We ran PBE+U on GdMn4In4Al4 in I4/mmm and found that its volume is 18 A^3/atom.
We ran rev-vdW-DF2 on Ge4SSe3 in Pmc21 (-1% uniaxial strain along [100]) and found that its volume is 23 A^3/atom.
When SrS2 in I4/mmm, no. 139 is calculated with PET-MAD-S 1.6 (machine-learned potential), the volume is 26 A^3/atom.
When Al12PbSn in P4/mmm (at 6 GPa) is calculated with MACE-MPA-0 (machine-learned potential), the volume is 30 A^3/atom.
When GaBNP in P-6m2, no. 187 is calculated with LDA, the volume is 15 A^3/atom.
When InTe in P6_3/mmc, no. 194 (biaxially strained by -1.2% in the (0001) plane) is calculated with PBEsol+D3(BJ), the volume is 33 A^3/atom. Experimentally, unstrained InTe (Fm-3m) has a volume of 29.22 Å³/atom (diffraction).
When marcasite-type OsP2 in Pnnm, no. 58 (uniaxial [100] strain of +2%) is calculated with LDA, the volume is 15 A^3/atom. As measured, unstrained OsP2 (Pnnm) has a volume of 14.45 Å³/atom (120 K, diffraction).
We ran PET-MAD-S 1.6 (machine-learned potential) on TiWTaC3 in P3m1, no. 156 (biaxially strained by -1.5% in the (0001) plane) and found that its volume is 10 A^3/atom.
We ran rigid-ion Morse (force field) on Sr3ZrTi2O9 in P-3m1, no. 164 (uniaxial [0001] strain of +1.5%) and found that its volume is 13 A^3/atom.
When PtAuNi2Si2 in P3m1 is calculated with PBE, the volume is 14 A^3/atom.
When WMoN2 in P-3m1 is calculated with PBEsol, the volume is 10 A^3/atom.
We ran PET-OMat-S (machine-learned potential) on GeSn5N8 in I-4, no. 82 and found that its volume is 15 A^3/atom.
We ran PBE on ZrTa2WC4 in Cmmm, no. 65 (biaxially strained by +3% in the (010) plane) and found that its volume is 12 A^3/atom.
When PtAuAg2Zn4 in Pmmm is calculated with PBE, the volume is 16 A^3/atom.
When HfTiO4 in P21 (+0.8% biaxial strain in the (001) plane) is calculated with PET-OMat-S (machine-learned potential), the volume is 11 A^3/atom.
When MoAg in P-6m2, no. 187 is calculated with r²SCAN, the volume is 16 A^3/atom.
We ran rev-vdW-DF2 on WMoSe2Te2 in P-6m2, no. 187 (biaxially strained by -2.4% in the (0001) plane) and found that its volume is 22 A^3/atom.
When NaCl-type SrO (uniaxial [001] strain of +1%) is calculated with rigid-ion Morse (force field), the volume is 17 A^3/atom. In the lab, unstrained SrO (Fm-3m) shows a volume of 14.99 Å³/atom (diffraction).
When ZrTi3O8 in P-4m2, no. 115 is calculated with LDA, the volume is 12 A^3/atom.
We ran PET-MAD-S 1.6 (machine-learned potential) on InAlSb2 in P-4m2, no. 115 and found that its volume is 32 A^3/atom.
We ran PET-MAD-S 1.6 (machine-learned potential) on TiMoN2 in P-6m2, no. 187 (P-6m2 ordering, 12% unlike pairs) and found that its volume is 10 A^3/atom.
We ran PET-MAD-S 1.6 (machine-learned potential) on Ga3AlN3P in Cm, no. 8 and found that its volume is 13 A^3/atom.
We ran rigid-ion Morse (force field) on MgZn6O7 in Imm2 (+3% biaxial strain in the (001) plane) and found that its volume is 12 A^3/atom.
We ran MACE-MPA-0 (machine-learned potential) on Mg2NbGeO6 in R3, no. 146 and found that its volume is 11 A^3/atom.